DFT results

When PbGeC2 (P-4m2) (+1% uniaxial strain along [110]) is calculated with PET-OMat-S (machine-learned potential) (remark: without LO-TO splitting), the highest zone-center phonon is 614 cm-1.
When LaSbAl2O6 (No. 155) is calculated with PBE, the hole mass (harmonic mean over directions) is 1.061 m_e.
When ZrS (No. 129) ((100) plane strained biaxially by +2%, remaining dimensions unchanged) is calculated with r2SCAN, the calculated band gap is 0.00 eV. As measured, unstrained ZrS (NaCl type, Fm-3m) has a band gap of 0 eV (a metal, no gap).
We ran LAK on CoRh (No. 166) (+2.4% (11-20) biaxial strain) and found that its magnetic moment is 1.55 μB/atom.
When HfZrO4 (P21/m) is calculated with PBE0@PBE, the calculated band gap is 6.98 eV.
When G-phase Ni16Ti6Ge7 (+3.6% (110) biaxial strain) is calculated with PBEsol, the density of states within about 0.4 eV of the Fermi level is 0.743 states/eV per atom, the energy relative to the unstrained cell is 29.65 meV/atom and the mean in-plane stress, positive in tension is 9.898 GPa.
We ran LAK on a sheet of GeS (remark: doubtful: it relaxed to a cell whose proportions differ from the given one's by over 8%) and found that its calculated band gap is 2.18 eV.
We ran PBEsol on CoSe (No. 194) (under uniaxial strain of -1.2% in the [0001] direction) and found that its density of states within about 0.2 eV of the Fermi level is 0.910 states/eV per atom, its energy relative to the unstrained cell is 1.205 meV/atom and its uniaxial stress, positive in tension is -2.360 GPa.
When TiNbS4 (No. 187) is calculated with r2SCAN+rVV10 (remark: without LO-TO splitting), the highest zone-center phonon is 399 cm-1.
We ran r2SCAN on cubic perovskite SnCaO3 and found that its volume is 13.0 Å³/atom. Experiment gives it a volume of 10.97 Å³/atom (diffraction).
We ran PBE on PtSn3S7Se (No. 160) (+1% axial strain along [0001] at fixed cross-section) (remark: doubtful) and found that its electron effective mass is 0.52 m_e.
When Cd2SSe (No. 156) (under uniaxial strain of +0.75% in the [0001] direction) is calculated with PBE, the calculated smallest direct gap is 0.644 eV.
When PtHfSi (No. 62) is calculated with SevenNet-l3i5 (machine-learned potential), the formation energy is -1.11 eV/atom.
We ran SevenNet-l3i5 (machine-learned potential) on AlNiCo (No. 216) and found that its bulk modulus is 141 GPa.
We ran PBEsol on ZrSnO3 (No. 99) (remark: without LO-TO splitting) and found that its highest zone-center phonon is 588 cm-1.
We ran r2SCAN on HfO2 (No. 60) and found that its density is 9.626 g/cm³, its mean distance to the nearest neighbour is 2.030 Å, its lattice constant a is 4.877 Å, its lattice constant b is 5.720 Å, its lattice constant c is 5.207 Å and its shortest distance from Hf to another atom is 2.030 Å. In the lab, HfO2 (tetragonal, P42/nmc) shows a density of 10 g/cm³.
When a two-dimensional (2D) nanosheet of Bi2PbSe4 (uniaxial strain of +3% in the sheet plane, transverse to the shortest primitive vector) is calculated with HSE06@PBE, the calculated smallest direct gap is 1.509 eV.
When Al3As2Sb (P3m1) (-1.5% biaxial strain in the (11-20) plane) is calculated with PBE, the energy relative to the unstrained cell is 4.651 meV/atom and the mean in-plane stress, positive in tension is -1.940 GPa.
We ran GW (G0W0 from PBEsol) on Hf3SiO8 (Cmmm) and found that its calculated smallest direct gap is 4.526 eV.
We ran PET-OMat-S (machine-learned potential) on Sn3Ge2Si (No. 44) and found that its bulk modulus is 47 GPa.
We ran PBEsol on Pb6S5Te (No. 156) and found that its hole mass (harmonic mean over directions) is 0.317 m_e.
We ran PBEsol on NiBiO3 (No. 161) (+1% (0001) biaxial strain) and found that its lattice constant a is 5.479 Å, its lattice constant c is 12.92 Å, its density is 9.365 g/cm³, its mean distance to the nearest neighbour is 2.034 Å, its shortest distance from Bi to its first shell of neighbours is 2.373 Å and its longest distance from Bi to its first shell of neighbours is 2.395 Å.
When matlockite-type BaFCl (at a pressure of 2 GPa) is calculated with HSE06@PBE, the calculated smallest direct gap is 6.811 eV.
We ran PET-MAD-S 1.6+D3(BJ) (machine-learned potential) on rhombohedral Al4C3 (No. 166) and found that its volume is 11.4 Å³/atom. Measurements on it find a volume of 11.42 Å³/atom (diffraction).